Computed values

InGa4Al3N8 [Cm], +1% uniaxial strain along [001]; DFT (PBE); longest distance from Al to its first shell of neighbours: 1.950 Å; mean transverse strain: -0.239 %
WMoO6 (tungsten molybdenum oxide) [P4/nmm], +0.5% biaxial strain in the (001) plane; DFT (PBE); energy relative to the unstrained cell: 0.793 meV/atom; mean in-plane stress, positive in tension: 1.903 GPa
Na2AgI3 (sodium silver iodide) [P-3m1], +1.6% biaxial strain in the (0001) plane; DFT (PBEsol); lowest optical phonon at the zone centre (negative if imaginary): 39.97 cm⁻¹
C15 ZrZn2 [Fd-3m]; DFT-LDA; volume: 15.5 Å³/atom; vs measured: volume 16.86 Å³/atom (diffraction)
Zn2SSe [F-43m]; DFT (PBE); volume: 21.7 Å³/atom
CdCl2-type NiI2; vdW-DF-C09 (remark: not the ground state); lowest optical phonon at the zone centre (negative if imaginary): 83.20 cm⁻¹
AuAg2Cl3 (gold silver chloride) [Cmcm]; DFT (PBEsol); density: 6.763 g/cm³; mean distance to the nearest neighbour: 2.570 Å; lattice constant a: 4.130 Å; lattice constant b: 21.24 Å; lattice constant c: 5.811 Å; mean distance from the Ag site to its 5 nearest neighbours: 2.731 Å
intermetallic CoNi2Al3 [P4/mmm], +6.75% shear strain between [100] and [001]; DFT (PBEsol); mean distance to the nearest neighbour: 2.415 Å; shortest distance from Ni to its first shell of neighbours: 2.419 Å; longest distance from Ni to its first shell of neighbours: 2.544 Å
Li2CO3 [C2/m]; PET-OMat-S (machine-learned potential); volume: 9.5 Å³/atom; vs measured: Li2CO3 (C2/c): volume 9.73 Å³/atom (diffraction)
BaCa2PbSe [P4/mmm]; MACE-MPA-0 (machine-learned potential); lowest optical phonon at the zone centre (negative if imaginary): -77.31 cm⁻¹
Zn2SeTe [P3m1], +3% uniaxial strain along [0001]; SevenNet-l3i5 (machine-learned potential); energy relative to the unstrained cell: 5.901 meV/atom; uniaxial stress, positive in tension: 2.353 GPa
PdPtTe4O10 [P-1]; rVV10; lowest optical phonon at the zone centre (negative if imaginary): 66.49 cm⁻¹
TiW2MoS8 [P3m1], +3% uniaxial strain along [11-20], other dimensions held; optB88-vdW; energy relative to the unstrained cell: 10.37 meV/atom; uniaxial stress, positive in tension: 5.778 GPa
intermetallic La2Ag3Cu3Al4 [Amm2]; DFT (PBEsol) (remark: doubtful: it includes the strain energy of another functional's geometry); energy of formation: -0.35 eV/atom
SiGe [Pm]; SevenNet-l3i5 (machine-learned potential); volume: 21.9 Å³/atom
Ca2CrO4 (calcium chromium oxide) [I4/mmm], +1.5% biaxial strain in the (001) plane; DFT (PBE); volume: 12.1 Å³/atom
NaBiS2 [P4/mmm], at 3 GPa; DFT (PBE); calculated band gap: 0.00 eV; vs measured: NaBiS2 (alloy, Fm-3m): band gap 1.4 eV (nanostructure, optical absorption)
AgIn [P4/mmm], +1% biaxial strain in the (100) plane; DFT (PBEsol) (remark: without LO-TO splitting); top optical phonon: 127 cm-1
NiAs-type MoN [P63/mmc], at 5 GPa; DFT (PBE); change in volume: -1.388 %
TiVO4 (titanium vanadium oxide) [P21/c]; TPSS; density of states within about 0.4 eV of the Fermi level: 0.351 states/eV per atom; spin polarisation near the Fermi level: 97.05 %; largest spin moment on one atom: 0.960 μB
intermetallic FePtNi3 [I4mm], -1% biaxial strain in the (001) plane; DFT (PBE); lattice constant a: 2.593 Å; lattice constant c: 17.98 Å; density: 11.73 g/cm³; mean distance to the nearest neighbour: 2.525 Å; shortest distance from Fe to its first shell of neighbours: 2.510 Å; longest distance from Fe to its first shell of neighbours: 2.593 Å
Pb4SnSe5 [I4/mmm], +1.6% uniaxial strain along [001]; DFT (PBE); energy relative to the unstrained cell: 2.480 meV/atom; uniaxial stress, positive in tension: 1.643 GPa
Ba2PCl [R-3m], +3% biaxial strain in the (10-10) plane, other dimensions held; DFT (PBEsol); lowest optical phonon at the zone centre (negative if imaginary): 60.79 cm⁻¹
P2O3 [Fd-3m]; rev-vdW-DF2 (remark: doubtful); hole mass (harmonic mean over directions): 4.332 m_e
ZrSSe, two-dimensional structure; DFT (PBE); lowest optical phonon at the zone centre (negative if imaginary): 104.8 cm⁻¹
K2Na2H4SeS3 [Cm]; DFT-LDA; hole mass (harmonic mean over directions): 0.809 m_e
intermetallic In3Ga [Cmmm]; DFT (PBE); energy of formation: 0.02 eV/atom
H2NiO2 [P3m1]; r2SCAN+rVV10 (remark: not the ground state); calculated band gap: 2.16 eV; vs measured: H2NiO2 (P-3m1): optical gap 3.7 eV (approximate, p-type, discharged electrode material, optical absorption)
Mo4Te3S5 [Cm], -0.5% biaxial strain in the (100) plane; PBE+D3(BJ); longest distance from Mo to its first shell of neighbours: 2.724 Å; strain normal to the (100) plane: 0.220 %
GeSe, sheet, +3% biaxial strain in its plane; DFT-LDA (remark: without LO-TO splitting); top optical phonon: 246 cm-1
wurtzite CuI [P63mc]; HSE06 hybrid DFT; calculated smallest direct gap: 2.737 eV; vs measured: CuI (zincblende, F-43m): band gap 3.1 eV
La2Y3LuO9 (lanthanum yttrium lutetium oxide) [Cm], -1% biaxial strain in the (100) plane; DFT (PBE); mean electron mass: 1.15 m_e